Computed values

Crystal & Symmetry & Case & Theory & Remark & Mean atomic volume [A^3/atom] & measured \\
\hline
Ba2 Hf1 P4 Zr1 & P2/m, No. 10 & - & DFT (r2SCAN) & - & 24.8 & - \\
C2 Cs1 Cu1 & P4$_2$/mmc, No. 131 & - & MS-B86bl & - & 30.0 & - \\
HfTi2Ru & P4/mmm & - & DFT (PBEsol) & - & 16.4 & - \\
F1 Hg1 Rb1 & P4/nmm, No. 129 & - & PBEsol+D3 & doubtful: it relaxed to a cell whose proportions differ from the given one's by over 8% & 22.6 & - \\
Ag1 Ga1 Sc1 & P$\bar{6}$m2, No. 187 & +1.5% uniaxial strain along [1-100] & HISS & - & 18.7 & - \\
lithium niobite (LiNbO$_2$) & - & - & PET-MAD-S 1.6+D3(BJ) (machine-learned potential) & - & 9.4 & volume 9.66 Å³/atom (diffraction) \\
rhombohedral BiAlO$_3$ & - & - & DFT (r2SCAN) & - & 11.1 & - \\
Ca1 Ga3 Zn1 & I$\bar{4}$m2, No. 119 & - & PET-MAD-S 1.6 (machine-learned potential) & - & 19.1 & - \\
AlB2-type scandium diboride & - & - & PET-MAD-S 1.6 (machine-learned potential) & - & 10.0 & volume 10.08 Å³/atom (diffraction) \\
wurtzite BeO & P63mc & -2% biaxial strain in the (10-10) plane & DFT (r2SCAN) & - & 6.7 & unstrained BeO (P63mc): volume 6.90 Å³/atom (diffraction) \\
Ba2MgF6 & I4/mmm & - & DFT (r2SCAN) & - & 14.8 & - \\
Pd5PtAg2 & Immm & - & DFT (PBEsol) & - & 15.0 & - \\
K2AgIrCl6 & P-3m1 & - & PET-OMat-S (machine-learned potential) & - & 29.5 & - \\
Cd1 Hg3 Te5 Zn1 & R3m, No. 160 & - & r2SCAN+SOC & - & 33.8 & - \\
δ′-dititanium nitride & I4$_1$/amd, No. 141 & - & TM & - & 12.6 & volume 12.58 Å³/atom (diffraction) \\
Al2 In1 N3 & P3m1, No. 156 & - & BLYP & - & 12.9 & - \\
Al1 B2 Ga1 P4 & Pm, No. 6 & - & DFT (PBEsol) & - & 15.7 & - \\
ordered Hg$_{0.4}$Zn$_{0.6}$Se & R3m, No. 160 & - & PET-MAD-S 1.6 (machine-learned potential) & - & 25.4 & - \\
YPd5Si & P4/mmm & - & OFR2 & - & 16.1 & - \\
ordered Mo$_{0.75}$W$_{0.25}$C & Cm, No. 8 & - & PET-OMat-S (machine-learned potential) & - & 11.4 & - \\
luzonite-type In$_{0.25}$Ga$_{0.75}$N & - & +2% uniaxial strain along [110] & SevenNet-0 (machine-learned potential) & - & 12.9 & - \\
La1 Lu1 P2 & R$\bar{3}$m, No. 166 & - & DFT (r2SCAN) & - & 24.4 & - \\
Pt3 Sn1 Sr2 & R$\bar{3}$m, No. 166 & - & vdW-DF2 & - & 24.1 & - \\
Al2 Co1 & Fm$\bar{3}$m, No. 225 & - & hybrid DFT (HSE06) & - & 14.6 & - \\